First-principles data

compound, space group, system, functional, remark, result, lab value
monoclinic ordered In₀.₇₅Al₀.₂₅N, C2/m, "[001] axis strained by +2%, remaining dimensions unchanged", PBEsol, -, calculated smallest direct gap 1.213 eV, -
Mg2Pb, Fm-3m, at 4 GPa, PBE+D3(BJ), -, calculated band gap 0.00 eV, -
WMoSe4, P-6m2, +1.5% biaxial strain in the (0001) plane, PBE+D3(BJ), -, average electron effective mass 0.54 m₀, -
orthorhombic HfGeO₄, Cmmm, "[010] axis strained by +1.5%, remaining dimensions unchanged", HSE06@PBE, -, calculated band gap 3.20 eV, -
monoclinic Ag₂Cu₃NiSn₂, Pm, +1.5% (100) biaxial strain, PBE, doubtful, strain energy 2.511 meV/atom, -
monoclinic Ag₃In₃Bi₂, Pm, +1% (001) biaxial strain, revPBE, -, mean density of states in a window of roughly ±0.2 eV centred on EF 0.389 states/eV per atom, -
monoclinic SnMoO₅, P2₁/m, +1.6% (001) biaxial strain, rev-vdW-DF2, -, "strain energy 4.839 meV/atom; average in-plane normal stress (+ tensile, − compressive) 4.032 GPa", -
tetragonal KFeF₃, P4/mmm, -, PBEsol, -, mean atomic volume 13.6 Å3/atom, KFeF3 (Pm-3m): volume = 13.98 Å³/atom (diffraction)
PbSnO2Se, I4mm, at 3 GPa, PBEsol, -, mean atomic volume 16.7 Å3/atom, -
trigonal SbVAs₂Cl₂, P3m1, -, LDA, doubtful: it includes the strain energy of another functional's geometry, ΔEf -0.40 eV atom⁻¹, -
tetragonal ZrO₂, P4₂/nmc, uniaxial strain ε = -2.4% along [001], MACE-MPA-0 (machine-learned potential), -, strain energy 6.061 meV/atom; uniaxial tensile stress (negative in compression) -7.148 GPa, -
PbGe, P-3m1, -, PET-MAD-S 1.6 (machine-learned potential), -, mean atomic volume 29.0 Å3/atom, -
rhombohedral CaGa₂PbO₆, R3̄, at 3 GPa, r²SCAN, -, mean atomic volume 13.3 Å3/atom, -
cubic In, I4̄3d, "(001) plane strained biaxially by -3%, remaining dimensions unchanged", r²SCAN+D3(BJ), -, calculated band gap 0.00 eV, "unstrained In (I4/mmm): band gap = 0 eV (a metal, no gap)"
PbZnTe2, R-3m, on the lattice of PbCdTe2, PBE, doubtful, mean density of states in a window of roughly ±0.2 eV centred on EF 0.159 states/eV per atom, -
β-NbNO, -, +1.5% (001) biaxial strain, r²SCAN+rVV10, -, calculated smallest direct gap 2.015 eV, NbNO (P21/c): band gap = 2.1 eV (film)
rhombohedral Ge₂SiC, R3m, at 3 GPa, PBE, doubtful, dilatation ΔV/V -3.603 %, -
tetragonal Tl₄PbTe₃, I4/mcm, -, r²SCAN, -, lattice parameter along the a axis 8.961 Å; lattice constant c 13.31 Å; density 8.747 g/cm³; mean nearest-neighbour distance 3.224 Å, "a = 8.84, c = 13.06 Å (tetragonal), density = 9.07 g/cm³ (tetragonal, experimental density)"
HfSTe, -, "sheet, +1.5% biaxial strain in its plane", r²SCAN, doubtful, E_vac − E_VBM 5.89 eV, -
cubic SiPb, Pm3̄m, -, PBEsol, doubtful, mean Fermi velocity ⟨vF⟩ 12.52 10⁵ m/s; ΔE (vs. I4̄m2 phase) 21.34 meV/atom, -
Mo5RuAl2, P-4m2, "+1.6% biaxial strain in the (110) plane, other dimensions held", PBE, doubtful, mean density of states in a window of roughly ±0.2 eV centred on EF 0.610 states/eV per atom, -
rhombohedral SnP₃, R3̄m, uniaxial strain ε = +4.5% along [0001], r²SCAN, without LO-TO splitting, highest phonon wavenumber at q = 0 (without LO–TO splitting) 421 cm⁻¹, -
monoclinic Sb₂Te₃, C2/c, at 2 GPa, PBE+D3(BJ), -, mean atomic volume 28.4 Å3/atom, Sb2Te3 (R-3m) at ambient pressure: volume = 31.24 Å³/atom (diffraction)
SnGeBi₄Te₈, -, two-dimensional crystal, HSE06, -, E_vac − E_VBM 5.16 eV, -
rhombohedral Pb₂HfTiO₆, R3m, -, MS2, -, harmonic average of the effective mass of holes over crystal directions 0.590 m₀, -
ZnO, F-43m, -, PBE, -, mean atomic volume 12.4 Å3/atom, "ZnO (P63mc): volume = 11.90 Å³/atom (293 K, diffraction)"
monoclinic ordered Sn₀.₁₂₅Si₀.₈₇₅, Pm, +0.75% (100) biaxial strain, PET-OMat-S (machine-learned potential), -, "strain energy 1.407 meV/atom; average in-plane normal stress (+ tensile, − compressive) 1.353 GPa", -
rhombohedral Sb₂Se₃, R3̄m, -, PBE+D3(BJ), -, ΔEf -0.27 eV atom⁻¹, "Sb2Se3 (Pnma): formation enthalpy = -30.5 kcal/mol (298 K, high-temperature calorimetry)"
rhombohedral Ag₂TaNbO₆, R3, -, TPSS, doubtful: it includes the strain energy of another functional's geometry, ΔEf -1.92 eV atom⁻¹, -
tetragonal Er₄GdZn₅, P4/mmm, -, PBE+U, -, mean atomic volume 22.4 Å3/atom, -
monoclinic Ge₂Sb₂SeTe₄, Cm, -0.8% (001) biaxial strain, MACE-MPA-0 (machine-learned potential), -, mean atomic volume 31.1 Å3/atom, -
Ru3Ni, P-6m2, -, PBE, -, lowest zone-center optical phonon frequency (negative if imaginary) 125.4 cm⁻¹, -